DFT results

HSE run on ordered Zr0.5Ti0.5O2 (100) surface [#31], 7.8 Å thick film finished: electron affinity = 3.0 eV
GGA-PBEsol run on ordered Ga0.25Al0.75N (11-20) surface [#156], 4.7 Å thick film finished: electron affinity = 3.7 eV
GGA-PBE run on GeSc2Te4 (100) surface [#119], 5.9 Å thick film finished: electron affinity = 4.2 eV
HSE run on Mg3ZnO4 [P4/mmm], (110) surface, 10.7 Å film finished: electron affinity = 2.1 eV
r2SCAN+D4 run on Bi3SbSeTe5 [#6], 2D slab, number of layers: 2 (remark: doubtful) finished: electron affinity = 4.3 eV
HSE06@PBE run on W2MoS4Se2 [#8], 2D slab, 1L finished: electron affinity = 3.4 eV
GGA-PBEsol run on TiS3 [#11], 2D slab, number of layers: 2 finished: electron affinity = 5.2 eV
PBE+D4 run on beta-Ga2O3 (100) surface, 12.1 Å thick film finished: electron affinity = 5.0 eV; vs measured: electron affinity 4 eV (single crystal, (100) face, photoemission spectroscopy)
PW91 run on CaGa2As2 (11-20) surface [#166], 8.1 Å thick film finished: electron affinity = 3.5 eV
DFT-LDA run on In2AlPAs2 (010) surface [#8], 8.2 Å thick film finished: electron affinity = 4.2 eV
r2SCAN+D3(BJ) run on CsSbF6 (11-20) surface [#148], 3.8 Å thick film finished: electron affinity = 3.3 eV
GGA-PBEsol run on ordered Cd0.6Zn0.4S (010) surface [#8], 8.1 Å thick film finished: electron affinity = 4.3 eV